With rev-vdW-DF2, we obtain for SeS2 (selenium disulfide) (P-3m1, no. 164) a theoretical band gap of 0.54 eV.
Calculations on SrTeI (P2_1/c, no. 14) with DFT-HSE06 yield a theoretical band gap of 1.08 eV.
Calculations on RuTeSe (P2_13, no. 198) with DFT-HSE06 yield a theoretical band gap of 1.20 eV.
With DFT-HSE06, we obtain for In2Te3Se2 (C2/m) a theoretical band gap of 1.06 eV.
With DFT-r2SCAN, we obtain for Ag2SrGeS4 (I222, no. 23) a theoretical band gap of 0.85 eV. In the lab, Ag2SrGeS4 (tetragonal) shows a band gap of 1.73 eV.
Calculations on KLiO (Cmce, no. 64) with an optimally tuned hybrid yield a theoretical band gap of 5.43 eV.
Calculations on BaGaSn (P6_3mc, no. 186) with DFT-r2SCAN yield a theoretical band gap of 0.00 eV.
Calculations on TeO2 (tellurium dioxide) (Pnma, no. 62) with DFT-HSE06 yield a theoretical band gap of 4.25 eV. In the lab, TeO2 (amorphous) shows an optical gap of 3.37 eV.
With DFT-HSE06, we obtain for Cs2KAsCl6 (Fm-3m, no. 225) a theoretical band gap of 4.32 eV.
With DFT-HSE06, we obtain for ThVB4 (Pbam, no. 55) a theoretical band gap of 0.00 eV.
Calculations on SrAs2O6 (P-31m) with DFT-HSE06 yield a theoretical band gap of 5.67 eV.
Calculations on Bi4I3Br (Cmc2_1, no. 36) with r2SCAN+rVV10 yield a theoretical band gap of 1.01 eV.
With DFT-HSE06, we obtain for HBO2 (metaboric acid) (C2, no. 5) a theoretical band gap of 8.49 eV.
With DFT-r2SCAN, we obtain for Ba3TiO4(O2) (P4/mmm, no. 123) a theoretical band gap of 2.25 eV.
With r2SCAN+rVV10, we obtain for BiPtTe (P3m1, no. 156) a theoretical band gap of 0.00 eV. Measurements on BiPtTe (pyrite type) find a band gap of 0 eV (a metal, no gap).
Calculations on Mo3Ru (Pm-3n, no. 223) with DFT-r2SCAN yield a theoretical band gap of 0.00 eV. Measurements on it find a band gap of 0 eV (A15, a metal, no gap).
With optB86b-vdW, we obtain for Cd5Te4I2 (P-4m2, no. 115) a theoretical band gap of 0.90 eV.
With DD-r2SCANH with spin-orbit coupling, we obtain for LaGeTaO6 (P312, no. 149) a theoretical band gap of 6.16 eV.
With DFT-r2SCAN, we obtain for NaSnP (P6_3mc, no. 186) a theoretical band gap of 0.85 eV. As measured, NaSnP (P63mc) has a band gap of 0.95 eV (powder, diffuse reflectance).
With DFT-HSE06, we obtain for RbAuBr3 (C2/m, no. 12) a theoretical band gap of 0.76 eV.
Calculations on WO3 (tungsten(VI) oxide) (I4mm, no. 107) with DFT-HSE06 yield a theoretical band gap of 1.92 eV. When WO3 (P21/c) is measured, the band gap is 2.7 eV (n-type).
Calculations on CsAu2F7 (Aea2, no. 41) with DFT-HSE06 yield a theoretical band gap of 4.14 eV.
With DFT-HSE06, we obtain for Rb2ScInO4 (P2/m, no. 10) a theoretical band gap of 4.37 eV.
Calculations on Ba2PbB6O12 (R-3c, no. 167) with DFT-HSE06 yield a theoretical band gap of 5.43 eV.
With r2SCAN+rVV10, we obtain for K4Na4Ni3Ga4 (P-3m1, no. 164) a theoretical band gap of 0.00 eV.
With DFT-HSE06, we obtain for TiNF (I41md) a theoretical band gap of 3.04 eV.
Calculations on FrCl3 (R-3m, no. 166) with G0W0 with spin-orbit coupling yield a theoretical band gap of 5.25 eV.
Calculations on Ca3AsP (R-3) with r2SCAN+rVV10 yield a theoretical band gap of 1.81 eV.
Calculations on Ti2H3 (P-4m2, no. 115) with DFT-PBEsol yield a theoretical band gap of 0.00 eV.
Calculations on Rb3Ag3Sn14Sb6 (Pm-3, no. 200) with DFT-HSE06 yield a theoretical band gap of 0.18 eV.
Calculations on PbBiO2Br (lead bismuth oxybromide) (Cmcm, no. 63) with DFT-HSE06 yield a theoretical band gap of 2.96 eV. When PbBiO2Br (alloy, I4/mmm) is measured, the band gap is 2.3 eV (absorption edge in diffuse reflectance at ambient pressure).
Calculations on 1T-zirconium disulfide with DFT-HSE06 yield a theoretical band gap of 1.75 eV. Measurements on it find a band gap of 1.68 eV (1T octahedral layered).